LaTi2Al20 [No. 227]; r2SCAN+D3; cell volume per atom 16.8 Å^3/atom [measured: volume 17.52 Å³/atom (298 K, diffraction)]
NaB15 [No. 74]; PBE; cell volume per atom 7.9 Å^3/atom [measured: volume 7.92 Å³/atom (diffraction)]
BaSn2S5 [No. 56]; HSEsol; cell volume per atom 24.9 Å^3/atom [measured: volume 25.21 Å³/atom (293 K, diffraction)]
Ba5(BO3)3F [No. 62]; r2SCAN+D3; cell volume per atom 16.0 Å^3/atom [measured: volume 16.12 Å³/atom (293 K, diffraction)]
Sr(OH)2 [Pnma]; MACE-MPA-0 (a learned potential that was trained on PBE), at its own relaxed structure and not DFT's; cell volume per atom 12.3 Å^3/atom
Cs2CdGe3Se8 [No. 19]; AM05; cell volume per atom 34.4 Å^3/atom [measured: volume 31.10 Å³/atom (293 K, diffraction)]
EuIrGe3 [No. 107]; PBEsol; cell volume per atom 19.2 Å^3/atom
LuCo3B2 [No. 191]; AM05; cell volume per atom 10.3 Å^3/atom [measured: volume 10.77 Å³/atom (diffraction)]